DFT results

Formula & Space group & System & Theory & Remark & Result & expt. \\
\hline
tetragonal RbGa$_3$ & #119 & ε$_{biax}$ = +1.2% in the (100) plane & GGA-PBE & doubtful: the gap is so narrow that the bands may be crossed or inverted & calculated energy gap 0.1 eV & - \\
Ti3Mo4 & C2/m & - & PET-OMAD-S (machine-learned potential) & - & polycrystalline shear modulus in the Voigt-Reuss-Hill approximation 50.11 GPa; Young's modulus (Voigt–Reuss–Hill average) 137.1 GPa; Hill-averaged Poisson ratio 0.368; v$_L$ (polycrystal) 5.436 km/s; transverse sound velocity v$_t$ of the polycrystalline aggregate 2.486 km/s; Debye characteristic temperature from elastic data 335.0 K & - \\
ZrSnS$_4$ & - & sheet, uniaxially strained in-plane by +0.8%, normal to a shortest lattice vector & rev-vdW-DF2 & doubtful: the gap is so narrow that the bands may be crossed or inverted & calculated direct band gap 0.705 eV & - \\
rhombohedral ordered Cd$_{0.25}$Zn$_{0.75}$O & #160 & +1.5% biaxial (0001) strain at constant perpendicular cell length & GGA-PBEsol & doubtful: the gap is so narrow that the bands may be crossed or inverted & calculated direct band gap 0.067 eV & Cd0.25Zn0.75O (alloy, P63mc): band gap = 2.46 eV (film, near-band-edge luminescence) \\
HfTi3O8 & Cmmm & -0.75% biaxial strain in the (010) plane & GGA-PBE & - & directional harmonic mean hole mass ⟨1/m$_h$*⟩⁻¹ 2.552 m0; ΔE vs. the undeformed cell 2.324 meV atom⁻¹; average in-plane stress (σ$_{xx}$ + σ$_{yy}$)/2 (tensile > 0) -4.534 GPa & - \\
Ge3Si & P-6m2 & +1.5% uniaxial strain along [0001] & PET-OMAD-S (machine-learned potential) & without LO-TO splitting & maximum zone-center phonon frequency (no LO-TO splitting) 385 cm^-1 & - \\
orthorhombic CuAuGe$_2$ & #31 & - & RPBE & doubtful: it includes the strain energy of another functional's geometry & enthalpy of formation 0.1 eV/atom & - \\
monoclinic ordered Zr$_{0.25}$Ti$_{0.75}$N & #12 & +3% biaxial (010) strain at constant perpendicular cell length & GFN1-xTB (tight binding) & - & ΔE vs. the undeformed cell 27.59 meV atom⁻¹; average in-plane stress (σ$_{xx}$ + σ$_{yy}$)/2 (tensile > 0) 14.08 GPa & - \\
Mn2CoNi & P2/m & - & SevenNet-l3i5 (machine-learned potential) & - & lowest q = 0 optical phonon frequency ν$_{opt}$ (minus sign if imaginary) 101.6 cm^-1 & - \\
orthorhombic Al$_3$B$_5$N$_8$ & #25 & P = 3 GPa & LDA & doubtful & directional harmonic mean hole mass ⟨1/m$_h$*⟩⁻¹ 1.236 m0 & - \\
orthorhombic Ti$_2$W$_5$ & #69 & +2% [100] uniaxial strain, lateral dimensions fixed & RPBE & - & electronic density of states near the Fermi level (within about 0.2 eV) 0.850 states/eV per atom & - \\
rhombohedral RuCo$_2$Ni$_2$Si$_{10}$ & #166 & +2% biaxial (0001) strain at constant perpendicular cell length & GGA-PBEsol & - & mean nearest-neighbour distance 2.321 Å; shortest center-to-vertex distance in the Co coordination polyhedron 2.258 Å; maximum first-shell bond length around cobalt 2.371 Å & - \\
monoclinic ordered Mg$_{0.75}$Zn$_{0.25}$S & #8 & - & GGA-PBEsol & - & mean distance d$_{avg}$ of the 4 nearest atoms from the Mg site 2.436 Å & - \\
cubic Fe$_3$Si & #221 & - & SevenNet-l3i5 (machine-learned potential) & - & enthalpy of formation -0.4 eV/atom & Fe3Si (Fm-3m): formation enthalpy = -93.8 kJ/mol (298 K) \\
trigonal Ta$_4$Pb$_4$C$_5$Ge$_3$ & #156 & - & vdW-DF-C09 & - & electronic density of states near the Fermi level (within about 0.4 eV) 0.526 states/eV per atom & - \\
PdNi3Si4 & Pm & +1.5% biaxial strain in the (100) plane & GGA-PBE & - & electronic density of states near the Fermi level (within about 0.2 eV) 0.306 states/eV per atom; ΔE vs. the undeformed cell 4.820 meV atom⁻¹; average in-plane stress (σ$_{xx}$ + σ$_{yy}$)/2 (tensile > 0) 3.890 GPa & - \\
tetragonal ordered PdGe$_{0.5}$Si$_{0.5}$ & #123 & - & GGA-PBE & doubtful & Fermi velocity averaged over the Fermi surface 6.363 10⁵ m/s & - \\
rhombohedral GaSnC$_2$ & #166 & P = 7.5 GPa & GGA-PBE & - & electronic density of states near the Fermi level (within about 0.2 eV) 0.448 states/eV per atom; Fermi velocity averaged over the Fermi surface 6.318 10⁵ m/s & - \\
zircon-type ScPO4 & I41/amd & -0.5% biaxial strain in the (001) plane & GGA-PBEsol & doubtful & effective mass of electrons 2.24 m0 & - \\
rhombohedral ordered Ge$_{0.5}$Sn$_{0.5}$S$_{0.5}$Se$_{0.5}$ & #160 & P = 2 GPa & GGA-PBEsol & - & relative volume variation -3.629 % & - \\
Ni3Fe & Fm-3m & - & MACE-MPA-0 (machine-learned potential) & - & volume per atom 11 Å3/atom & Ni3Fe (Pm-3m): volume = 11.14 Å³/atom (diffraction) \\
tetragonal K$_2$PbSnF$_6$ & #123 & - & r²SCAN & - & volume per atom 21 Å3/atom & - \\
monoclinic TiGeSi & #3 & P = 8 GPa & SCAN & - & calculated energy gap 0.0 eV & - \\
orthorhombic MnZnH$_4$ & #65 & - & GGA-PBE & - & net magnetic moment μ 0.5 μB per atom & - \\